Calculated properties

MACE-MPA-0 (machine-learned potential) run on Nb2Ni (space group I4/mcm), +1.6% biaxial strain in the (100) plane finished: atomic volume = 16.2 Å^3/atom
LDA run on SnFBr (space group C2/m), at 2 GPa finished: atomic volume = 19.4 Å^3/atom
MS-B86bl run on white tin (Sn), +1% uniaxial strain along [100] finished: atomic volume = 27.3 Å^3/atom; vs experiment: unstrained Sn (I41/amd): volume = 27.05 Å³/atom (diffraction)
r²SCAN+D4 run on ordered Zn0.25Mg0.75Se0.25Te0.5S0.25 (space group Pm) finished: atomic volume = 27.3 Å^3/atom
SOGGA run on Ba2PdAgC (space group P4/mmm) finished: atomic volume = 25.6 Å^3/atom
r2SCAN run on AgCuAl2O4 (space group P-6m2) finished: atomic volume = 10.5 Å^3/atom
HSE06 run on BaIn2Se4 (space group I422) finished: atomic volume = 31.9 Å^3/atom
PET-OMAD-S (machine-learned potential) run on ordered Hf0.5Ti0.5GeSi (space group C2) finished: atomic volume = 15.7 Å^3/atom
BEEF-vdW run on BiScO2S (space group P4mm) finished: atomic volume = 18.3 Å^3/atom
PBEsol run on ScSi2NbO8 (space group I-4m2) finished: atomic volume = 10.4 Å^3/atom
PBEsol run on Pb3S2Se (space group C2/c), -0.8% biaxial strain in the (001) plane finished: atomic volume = 26.4 Å^3/atom
vdW-DF3-opt1 run on Ge3Sb2SeTe5 (space group R3m) finished: atomic volume = 28.3 Å^3/atom
r2SCAN run on B2 VRu finished: atomic volume = 13.3 Å^3/atom; vs experiment: volume = 13.37 Å³/atom (diffraction)
HSE06+D3 run on LaFBr2 (space group P6_3/mmc) finished: atomic volume = 27.4 Å^3/atom
HSE06 run on ordered PtAl0.75Ga0.25 (space group Im-3m) finished: atomic volume = 14.5 Å^3/atom
r2SCAN run on ZrGe2C3 (space group Imm2) finished: atomic volume = 13.5 Å^3/atom
PET-OMat-S (machine-learned potential) run on WAu3 (space group P6_3/mmc) finished: atomic volume = 17.4 Å^3/atom
AM05 run on L10 AuCu finished: atomic volume = 14.2 Å^3/atom; vs experiment: volume = 14.39 Å³/atom (diffraction)
HSE06 run on Nb3Zn (space group Pm-3n) finished: atomic volume = 16.9 Å^3/atom
HSE06 run on BaSrIr2Ge6 (space group Amm2) finished: atomic volume = 20.6 Å^3/atom
HSE06 run on AgMgCuS2 (space group Pccm), at 1.5 GPa finished: atomic volume = 19.8 Å^3/atom
OFR2 run on Ta2NbIn (space group P4/mmm) finished: atomic volume = 18.5 Å^3/atom
SG4 run on ordered Ga0.75Al0.25As (space group R3m) finished: atomic volume = 22.6 Å^3/atom
r2SCAN run on NbV3CN3 (space group P3m1) finished: atomic volume = 9.3 Å^3/atom